Calculations on CuSnO₂ [Imma, orthorhombic] with rVV10 (remark: not the ground state) yield a volume of 17.6 Å³ per atom.
With DFT-LDA, we obtain for Ca₂Ni₃PdGe₂P₂ [C2, monoclinic] a density of states within about 0.2 eV of the Fermi level of 0.554 states/eV per atom.
With PET-OMat-S (machine-learned potential), we obtain for copper germanium sulphide [Cm, monoclinic] (Cm atomic arrangement) a highest zone-centre vibration of the computed cell of 333.1 cm⁻¹ and an energy relative to the Cc order of 74.19 meV/atom.
With vdW-DF3-opt2, we obtain for LaZr [Pm3̄m, cubic] a volume of 27.5 Å³ per atom.
Calculations on SiZr2N [Immm] with r2SCAN meta-GGA yield a formation energy of -0.63 eV per atom.
With DFT (PBEsol), we obtain for SrPtO3 [P63/mmc] a hole mass (harmonic mean over directions) of 1.695 m_e.
Experiment gives C14H30Cl2N4O8 (P1) a volume of 8.63 Å³/atom (293 K, diffraction). Calculations on C₁₄H₃₀Cl₂N₄O₈ [P1, triclinic] with PET-MAD-S 1.6+D3(BJ) (machine-learned potential) (remark: doubtful: the cell isn't fully relaxed) yield a volume of 8.2 Å³ per atom.
Calculations on Nb₂Co₃NiSi₄ [P4̄m2, tetragonal] with PBEsol+SOC yield a density of states within about 0.2 eV of the Fermi level of 0.571 states/eV per atom, a largest spin moment on one atom of 0.294 μB and a largest orbital moment on one atom, in size of 0.018 μB.